DFT results

HfTiV2N4 (P2/m) was studied in GFN1-xTB (tight binding) (remark: doubtful: it relaxed to a cell whose proportions differ from the given one's by over 8%), where its volume per atom equals 8.6 Å³ per atom.
BiSe3 (R3m) was studied in PBE+D4, where its volume per atom equals 25.2 Å³ per atom.
CdSnS2 (P4mm) was studied in r2SCAN+rVV10 (remark: doubtful), where its near-Fermi-level density of states (DOS, window half-width ≈ 0.2 eV) equals 0.067 states/eV per atom.
Pb2ZrTiO6 (Pmm2) was studied in PBE, where its volume per atom equals 14.4 Å³ per atom.
Within EAM (force field), CoAu2Cu3 (P2/m) is found to have a volume per atom of 13.5 Å³ per atom.
Within r²SCAN, NaPb5 (P-421m) is found to have a density of 8.753 g/cm^3, an average distance from each atom to its closest neighbor of 3.088 Å, a length of lattice vector a of 6.623 Å, a lattice parameter c of 9.160 Å and a mean first-shell distance ⟨R⟩ for the Pb site of 3.241 Å.
MoSi2-type Au2Al was studied in EAM (force field) (remark: without LO-TO splitting), where its top zone-centre optical mode equals 225 cm^-1.
BaSrTi2O6 (I4mm) was studied in PBE (remark: without LO-TO splitting), where its top zone-centre optical mode equals 768 cm^-1.
rhombohedral Sb (R-3m) (pressurized to 6 GPa) was studied in PBEsol (remark: doubtful), where its near-Fermi-level density of states (DOS, window half-width ≈ 0.2 eV) equals 0.220 states/eV per atom.
β-Si3N4 (uniaxially strained by -1.5% along [0001]) was studied in PBE (remark: doubtful), where its conduction-band effective mass equals 0.71 m₀. In experiments on Si3N4 (amorphous), the electron mass is 0.5 m_e (film, approximate value).
WMoS4 (P-6m2) (+1.5% (0001) biaxial strain, out-of-plane dimension fixed) was studied in PBE+D3(BJ), where its conduction-band effective mass equals 0.64 m₀.
Within rev-vdW-DF2, Sn4SSe2Te (Pm) is found to have a density of 5.856 g/cm^3, an average distance from each atom to its closest neighbor of 2.764 Å, a length of lattice vector a of 4.571 Å, a b-axis lattice constant of 4.213 Å, a lattice parameter c of 11.67 Å and a β (conventional cell) of 90.38 °.
Bi7Br3 (C2/m) was studied in PBEsol, where its volume per atom equals 32.9 Å³ per atom.
anatase TiO2 (I41/amd) was studied in revPBE, where its calculated band gap equals 2.16 eV. Experimentally, it has a band gap of 3.4 eV.
Within PBE, Sn (P63/mmc) is found to have an elastic constant C33 of 72.93 GPa, an elastic constant C44 of 18.35 GPa, a Poisson's ratio (Voigt–Reuss–Hill average) of 0.244, a calculated Vickers hardness (empirical relation) of 3.220 GPa, an aggregate compressional wave velocity VP of 3.451 km s⁻¹ and an aggregate shear-wave velocity VS of 2.009 km s⁻¹. Measurements on Sn (I41/amd) find a Poisson's ratio of 0.34 (298 K), a longitudinal speed of sound of 3.32 km/s (298 K) and a transverse speed of sound of 1594 m/s (293 K). Measurements on Sn (bct, I41/amd) find a Vickers hardness of 5 kgf/mm² (annealed).
WNbS4 (P-6m2) (fixed WReS4 cell) was studied in PBE+D3(BJ), where its calculated band gap equals 0.00 eV.